| formula | symmetry | case | method | remark | result | experiment |
|---|---|---|---|---|---|---|
| Zn6S2SeTe3 | P3m1, no. 156 | - | HSE06 hybrid DFT | - | calculated direct band gap 1.282 eV | - |
| hexagonal BaBr2 | - | -1.5% uniaxial strain along [1-100] | QSGW | - | calculated direct band gap 6.648 eV | - |
| perovskite BiInO3 | Pna2_1, no. 33 | +1.2% biaxial strain in the (001) plane | HSE06 hybrid DFT | - | calculated direct band gap 4.237 eV | - |
| CsClF6 | R-3, no. 148 | - | DD-RSH-CAM+SOC | - | calculated direct band gap 7.030 eV | - |
| TeO3 | R-3c | -3% biaxial strain in the (0001) plane | SOGGA11-X | - | calculated direct band gap 5.330 eV; energy difference ΔE with respect to the unstrained lattice 12.33 meV per atom; ⟨σ∥⟩ (tension positive) -5.583 GPa | - |
| Sc2C | I4_1/amd, no. 141 | - | HSE12s | doubtful | calculated direct band gap 0.685 eV | - |
| HfSi3CGe3 | R3m, no. 160 | - | r2SCAN meta-GGA | doubtful: the gap is so narrow that the bands may be crossed or inverted | calculated direct band gap 1.358 eV | - |
| Mg5SSeTe3 | R3m, no. 160 | - | DFT (PBEsol) | - | calculated direct band gap 1.593 eV | - |
| CuAlS2 | P6_3/mmc, no. 194 | +2.4% uniaxial strain along [11-20], other dimensions held | r²SCANh | - | calculated direct band gap 2.644 eV | unstrained CuAlS2 (I-42d): band gap = 3.6 eV (direct) |
| SnHf2SiO8 | C2/m, no. 12 | on the lattice of SnGe2SiO8 | HSE06 hybrid DFT | - | calculated direct band gap 4.648 eV | - |
| chalcopyrite AgGaSe2 | - | +1.6% uniaxial strain along [110] | evGW0@r²SCAN | - | calculated direct band gap 1.377 eV | unstrained AgGaSe2 (I-42d): band gap = 1.8 eV (powder, optical band gap) |
| AgGaSeTe | Cc, no. 9 | at 6 GPa | DFT (PBEsol) | - | calculated direct band gap 0.519 eV | - |
| CSe2 | Cmce, no. 64 | at 6 GPa | rVV10 | - | calculated direct band gap 0.894 eV | - |
| GaAlAs2 | P3m1, no. 156 | +1% biaxial strain in the (0001) plane | HSE06 hybrid DFT | - | calculated direct band gap 1.458 eV | - |
| B2PSb | P-4m2 | +1.12% shear strain between [110] and [001] | GW (G₀W₀@PBE) | - | calculated direct band gap 1.183 eV | - |
| Cu2InAlS4 | I-42m, no. 121 | -3% uniaxial strain along [001] | HISS | - | calculated direct band gap 2.391 eV; energy difference ΔE with respect to the unstrained lattice 3.151 meV per atom; applied uniaxial stress (σ > 0 for tension) -1.659 GPa | - |